First-principles data

compound & space group & case & functional & volume [Å³ per atom] & measured \\
\hline
orthorhombic HfZn$_2$O$_4$ & Cmmm, No. 65 & - & GGA-PBEsol & 12 & - \\
VCr3B2 & Fmm2 & +1.6% uniaxial strain along [001] & DFT-LDA & 9 & - \\
tetragonal LiIr$_3$ & P4/mmm, No. 123 & - & vdW-DF-cx & 14 & LiIr3 (Imm2): volume = 13.57 Å³/atom (diffraction) \\
AlB2-type chromium diboride & P6/mmm, No. 191 & - & SCAN & 8 & volume = 7.82 Å³/atom (diffraction) \\
monoclinic AlCu & Pm, No. 6 & - & HSE & 14 & AlCu (C2/m): volume = 14.03 Å³/atom (diffraction) \\
tetragonal Al$_2$InP$_2$Sb & I$\bar{4}$m2, No. 119 & at 4 GPa & PET-OMat-S (machine-learned potential) & 24 & - \\
monoclinic Cd$_2$MgSeSTe & Cm, No. 8 & (001) in-plane biaxial strain of +2% & GGA-PBEsol & 29 & - \\
zinc-blende beryllium selenide & - & - & PET-OMAD-S (machine-learned potential) & 17 & - \\
tetragonal Sn$_2$La$_4$Ca$_2$PN & I4/mmm, No. 139 & - & HSE & 29 & - \\
orthorhombic SnScAgS$_4$ & Imma, No. 74 & - & r²SCAN & 22 & - \\
monoclinic ZrAg$_2$KCsS$_4$ & P2, No. 3 & (010) in-plane biaxial strain of +1.2% & GGA-PBEsol & 27 & - \\
trigonal ordered Cd$_{0.75}$Hg$_{0.25}$Se$_{0.5}$Te$_{0.5}$ & P3m1, No. 156 & - & PET-OMat-S (machine-learned potential) & 33 & - \\
trigonal AlGa$_2$N$_2$As & P3m1, No. 156 & at 4 GPa & SG4 & 14 & - \\
YTaGa & P4/nmm & - & GGA-PBEsol & 21 & - \\
tetragonal In$_2$SbTe & P4/mmm, No. 123 & - & TM & 28 & - \\
trigonal BeSrSbH & P3m1, No. 156 & -3% [0001] uniaxial strain & DFT-LDA & 17 & - \\